We ran DFT (PBEsol) on ZrLaAs(001) [P4/nmm, tetragonal] (film 8.2 angstroms in thickness) and found that its surface energy is 0.73 J/m2.

When a (001)-oriented film of molybdenum (Mo) (thickness ~8 Å, Nb replacing the outermost Mo atoms) is calculated with HSE12s, the E<sub>vac</sub> − E<sub>F</sub> is 3.82 eV.

We ran HSEsol on ordered Hg<sub>0.4</sub>Zn<sub>0.6</sub>Te(010) [Cm, monoclinic] (film 4.4 angstroms in thickness) (remark: doubtful: the step to a band edge, which was taken from another method's bands, may not hold here) and found that its electron affinity (EA) is 3.27 eV.

We ran HISS on a (110)-oriented film of ZrMnSrN<sub>3</sub> (film thickness ~9 Å, plane indexed on the ordered lattice) and found that its magnetic moment per atom is 0.28 μ_B/atom.

We ran r²SCAN+D3(BJ)-ATM on the (010) facet of zirconium(IV) oxide (ZrO<sub>2</sub>) [C2/m, monoclinic] (film 16.3 angstroms in thickness) and found that its calculated direct gap E<sub>g</sub>,dir is 4.262 eV. Experimentally, bulk ZrO2 (monoclinic, P21/c) has a smallest direct gap of 5.3 eV (electron energy loss spectroscopy).

We ran optB88-vdW on a neutral Te interstitial in Ga8TeSe5S2 [Pm] (32-atom cell, from the pure elements) (remark: doubtful: it includes the strain energy of another functional's geometry) and found that its formation energy is 2.50 eV.

We ran RPA@r²SCAN on TeS [C2] and found that its formation energy per atom is -0.03 eV atom⁻¹.

When a Pb<sub>Al</sub> center in AlPdMgBa [R3m, rhombohedral] (sublattice concentration 1/8) is calculated with r2SCAN meta-GGA, the a is 4.540 Å, the cell parameter along the c axis is 18.53 Å, the ⟨d⟩ from the doped site to its 6 NNs is 2.927 Å and the relative change in mean atomic volume is 0.803 %.

When RuTa<sub>2</sub> [Fmmm, orthorhombic] is calculated with HSE06 hybrid DFT, the isotropic shear modulus μ (Hill approximation) is 104.3 GPa, the isotropic Young's modulus in the Voigt–Reuss–Hill (VRH) scheme is 276.0 GPa, the Poisson's ratio (Voigt–Reuss–Hill average) is 0.323, the polycrystalline longitudinal sound velocity is 5.050 km s⁻¹, the v<sub>t</sub> (polycrystal) is 2.584 km s⁻¹ and the Debye temperature (elastic) is 339.2 K.

When ZnBeS<sub>2</sub>(11-20) [Cm, monoclinic] (film 3.6 angstroms in thickness) is calculated with WC, the valence band maximum below the vacuum level is 6.55 eV.

When a neutral Sb vacancy (site 1 of 5) in Ga6PSb5 [Pm] (24-atom cell, from the pure elements) is calculated with r2SCAN meta-GGA, the formation energy is 3.01 eV.

We ran r2SCAN meta-GGA on the (11-20) surface of Sc4C2SbTe [P-6m2] (3.4 Å film) and found that its calculated band gap is 0.00 eV.

When HgAg<sub>2</sub>SiS<sub>4</sub> [I-42m, tetragonal] is calculated with PET-OMAD-S (machine-learned potential), the isotropic shear modulus μ (Hill approximation) is 18.80 GPa, the isotropic Young's modulus in the Voigt–Reuss–Hill (VRH) scheme is 51.47 GPa, the elastic modulus C<sub>11</sub> is 80.70 GPa, the elastic modulus C<sub>12</sub> is 56.01 GPa, the elastic modulus C<sub>13</sub> is 57.80 GPa and the elastic modulus C<sub>33</sub> is 83.24 GPa.

When TaMg<sub>2</sub>N<sub>3</sub> [C2/m, monoclinic] is calculated with DFT (PBEsol), the mean atomic volume is 10.3 Å³/atom.

We ran DFT-LDA on Ni<sub>5</sub>Ir(010) [Amm2, orthorhombic] (film 7.6 angstroms in thickness) and found that its E<sub>vac</sub> − E<sub>F</sub> is 4.51 eV.

When a neutral As vacancy (site 2 of 2) in La8As5P [I-4] (28-atom cell, from the pure elements) is calculated with optB88-vdW (remark: doubtful: it includes the strain energy of another functional's geometry), the formation energy is 3.98 eV.

We ran HISS on Cu<sub>2</sub>PtCo(110) [P4mm, tetragonal] (film 7.5 angstroms in thickness) and found that its calculated band gap is 0.00 eV.

We ran DFT (PBEsol) on a K<sub>Sr</sub> center (8-fold site) in IrSr<sub>3</sub>O<sub>6</sub> [P2<sub>1</sub>/c, monoclinic] (sublattice concentration 1/12) (remark: not the ground state; doubtful: the cell isn't fully relaxed) and found that its net μ<sub>spin</sub> per cell is 5.131 μ_B and its largest on-site spin moment is 1.098 μ_B.

We ran DFT (PBEsol) on a (100)-oriented film of BiCuO<sub>3</sub> (~10 Å thick, indexed on the ordered crystal's axes, outermost Bi replaced by As) and found that its average nearest-neighbour interatomic distance is 1.910 Å, its z<sub>max</sub> − z<sub>min</sub> of the atomic positions is 8.541 Å and its distance from a substituted site to the nearest host atom in the film is 1.801 Å.

We ran SevenNet-l3i5 (machine-learned potential) on ordered TiNiGe<sub>0.5</sub>Si<sub>0.5</sub>(110) [Pmc2<sub>1</sub>, orthorhombic] (film 9.7 angstroms in thickness) and found that its surface energy is 2.00 J/m2.

We ran PET-OMat-S+D3(BJ) (machine-learned potential) on a Sb<sub>Zn</sub> center in ordered Hg<sub>0.75</sub>Zn<sub>0.25</sub>S [P-43m, cubic] (sublattice concentration 1/4) and found that its ΔE<sub>sub</sub> is 2.02 eV.

When In<sub>2</sub>Hf<sub>5</sub>(100) [C2/m, monoclinic] (film 18.9 angstroms in thickness) is calculated with DFT (PBEsol), the DOS near E<sub>F</sub> (about ±0.2 eV) is 1.009 states/eV per atom.

We ran DFT-LDA on SnCdAg<sub>2</sub>Te<sub>3</sub>Se [Cm, monoclinic] and found that its formation energy per atom is -0.16 eV atom⁻¹.

When ordered Cd<sub>0.2</sub>Hg<sub>0.2</sub>Mg<sub>0.3</sub>Zn<sub>0.3</sub>Se [Pm, monoclinic] is calculated with r2SCAN meta-GGA (remark: doubtful: it includes the strain energy of another functional's geometry), the formation energy per atom is -0.87 eV atom⁻¹.